{"compound": "orthorhombic hafnium chromium boride (HfCrB2)", "space_group": "Amm2", "method": "DFT (r2SCAN)", "volume [Å³ per atom]": 10}
{"compound": "trigonal SbTe2", "space_group": "P-3m1", "method": "r2SCAN+rVV10", "volume [Å³ per atom]": 32}
{"compound": "Li3CuZn2Te3Se", "space_group": "Cmc21", "method": "hybrid DFT (HSE06)", "volume [Å³ per atom]": 23}
{"compound": "tetragonal silver aluminum selenide (AgAlSe2)", "space_group": "P-4m2", "method": "DFT (r2SCAN)", "volume [Å³ per atom]": 25, "measured": "AgAlSe2 (I-42d): volume 23.83 Å³/atom (diffraction)"}
{"compound": "monoclinic BaTeS3", "space_group": "P21/m", "method": "DFT (r2SCAN)", "volume [Å³ per atom]": 30}
{"compound": "VBe4C3", "space_group": "P63/mmc", "method": "DFT (r2SCAN)", "volume [Å³ per atom]": 7}
{"compound": "tetragonal mercury gold oxide (HgAu2O4)", "space_group": "I41/a", "method": "DFT (r2SCAN)", "volume [Å³ per atom]": 13}
{"compound": "monoclinic rubidium chromium tin sulfide (RbCrSnS4)", "space_group": "Pm", "method": "r2SCAN+rVV10", "volume [Å³ per atom]": 25}
{"compound": "orthorhombic hafnium titanium hydride (HfTiH3)", "space_group": "Pma2", "method": "DFT (r2SCAN)", "volume [Å³ per atom]": 9}
{"compound": "LiPdCu", "space_group": "Cmmm", "method": "DFT-PBE", "volume [Å³ per atom]": 13}
{"compound": "hexagonal Y2Os3Be intermetallic", "space_group": "P63/mmc", "method": "DFT (r2SCAN)", "volume [Å³ per atom]": 17}
{"compound": "monoclinic ZnNa2GeO4", "space_group": "Pc", "method": "r2SCAN+rVV10", "volume [Å³ per atom]": 13, "measured": "volume 13.26 Å³/atom (diffraction)"}